Calculations on Tl2AgSbSe4 (No. 15) with r2SCAN+rVV10 yield an average volume per atom of 25.1 Å^3/atom.
As measured, Ba2TiO4 (P21/c) has a volume of 17.61 Å³/atom (diffraction). Calculations on Ba2TiO4 (barium orthotitanate) (No. 40) with r²SCAN yield an average volume per atom of 18.3 Å^3/atom.
With PBE, we obtain for U5IrSb3 (No. 193) an average volume per atom of 24.8 Å^3/atom.
Calculations on YUO4 (No. 141) with r2SCAN+U yield an average volume per atom of 12.7 Å^3/atom.
As measured, BaB2O4 (R-3c) has a volume of 14.01 Å³/atom (298 K, diffraction). Calculations on BaB2O4 (R-3c) with r2SCAN+rVV10 yield an average volume per atom of 13.8 Å^3/atom.
Calculations on Ta3Re2C3 (I4/mmm) with r²SCAN yield an average volume per atom of 12.1 Å^3/atom.
Calculations on ScBO3 (R-3c) with PBE yield an average volume per atom of 7.8 Å^3/atom.
Calculations on MgFeCl4 (No. 43) with r2SCAN+U yield an average volume per atom of 21.4 Å^3/atom.